Computed values

At the rev-vdW-DF2 level, Ni(CH2CHCH) adsorbed on (110)-oriented, Al/Ni-terminated NiAl after predeposition of 12.8 Al atoms per nm² (0.94 nm² cell) (remark: this method missed its lab check on clean surfaces) shows a formation energy, ΔE_form, using solid Ni, CH4 gas and H2 gas as references of 2.40 eV and a weakening of adsorption relative to the clean surface (positive if weaker) of -1.46 eV.
According to ωB97M-V//r2SCAN+rVV10, the reaction O-H* + Ru(chd)(CO)3 → O-Ru(CO)3(chd·H)* (Ru(chd)(CO)3 = tricarbonyl(1,3-cyclohexadiene)ruthenium) at a full inhibitor layer of (dimethylamino)trimethylsilane (bound by SiMe3(NMe2) + H* → SiC3H9* + C2H7N; 2.8 per nm²), less one molecule per cell, on OH-terminated amorphous SiO2 (4.1 OH nm⁻²) (1.45 nm² cell) (remark: not checked against measurements; one patch of a glass that a learned potential made; the slab has a lower form) has a TS energy relative to separated reactants of 1.17 eV, a reaction barrier from the adsorbed state of 1.93 eV, an increase in TS energy caused by the inhibitor, relative to the uninhibited surface, each at its best site of 1.28 eV and a ΔE_rxn (separated reactants → adsorbed products) of -0.18 eV.
In experiments on LuCoC2 (Amm2), a = 3.423, b = 4.489, c = 5.992 Å (orthorhombic CeNiC2-type, 298 K, Amm2 setting, single crystal XRD, on the paper's own axes). At the GGA-PBEsol level, LuCoC2 (Amm2) (axes a < b < c) shows a unit-cell parameter a of 3.396 Å, a cell length b of 4.442 Å and a c-axis length of 5.859 Å.
According to transition-state theory on HSE06-D3(BJ)//r2SCAN+rVV10, the reaction O-H* + HfCp(NMe2)3 → O-Hf(C5H5)(NMe2)2* + HNMe2 (HfCp(NMe2)3 = (cyclopentadienyl)tris(dimethylamido)hafnium) at a full inhibitor layer of ethanethiol (bound by EtSH + OH* → C2H5S* + H2O; 3.3 per nm²) on OH-terminated amorphous HfO2 (6.7 OH nm⁻²) (1.19 nm² cell, gas at 10 Pa) (remark: not checked against measurements; a surface atom is drawn up, over an unknown barrier; an unconfirmed saddle; one patch of a glass that a learned potential made; with estimated vibrations) has an Ea(from adsorbed state, 250 °C) in the Arrhenius rate law of 0.71 eV, a base-10 logarithm of the unimolecular rate constant from the adsorbed state in s⁻¹ at 250 °C of 4.0, a log10 kr (reverse reaction, kr in s⁻¹) at 250 °C of 7.6 and a base-10 logarithm of the reactive sticking coefficient, 250 °C of -6.5.
At the transition-state theory on optB88-vdW//r2SCAN+rVV10 level, the reaction [C4H10N]* + Ru(tmm)(CO)3 → [C4H10N]Ru(tmm)(CO)2* + CO (Ru(tmm)(CO)3 = tricarbonyl(trimethylenemethane)ruthenium) at a full inhibitor layer of butylamine (bound by BuNH2 → C4H10N* + ½ H2; 5.6 per nm²) on bare TiN(100) (1.78 nm² cell, gas at 10 Pa) (remark: not checked against measurements; from a constrained structure, not a true saddle; its electronic state is in doubt; the final products' energy is unknown; with estimated vibrations) shows a log10(net TOF / s⁻¹) at 150 °C, without competing reactions of -44.2, a log10(net TOF / s⁻¹) at 250 °C, without competing reactions of -36.3 and a log10(net TOF / s⁻¹) at 350 °C, without competing reactions of -30.8.
According to CCSD(T)//PBE0-D3(BJ), the gas-phase reaction BH2(SMe) → BH + MeSH (remark: not checked against measurements; the saddle lies below the separated products) has an enthalpy of activation at 298 K (one step) of 410.7 kJ/mol.
At the CCSD(T)//ωB97X-D3(BJ) level, the gas-phase dissociative electron attachment e⁻ + nOctSH → CH3CH2CH2CH2CH2CH2CH2CHSH⁻ + H (parent molecule: 1-octanethiol) (remark: not checked against measurements) shows a thermochemical threshold at 0 K of 3.30 eV.
At the LAK on r2SCAN geometries level, an O atom (neighbours Ga at 1.79 Å (which has 4 O), Zn at 1.91 Å (4 O), Zn at 1.92 Å (4 O); 2.41 Å from the defect) at interstitial H (charge 0; as H on metal; nearest metals Zn at 1.8 Å, Zn at 2.0 Å, In at 2.3 Å, Ga at 2.7 Å and Ga at 3.1 Å) in a-InGaZnO4 (cooling rate 270 K/ps) (remark: a learned potential made the glass; this form is never the stable one in HSE06) shows a spin-up minus spin-down s-electron count in the atomic PAW sphere of 0.004 electrons and a p spin population ρp inside the atom's PAW sphere of 0.081 electrons.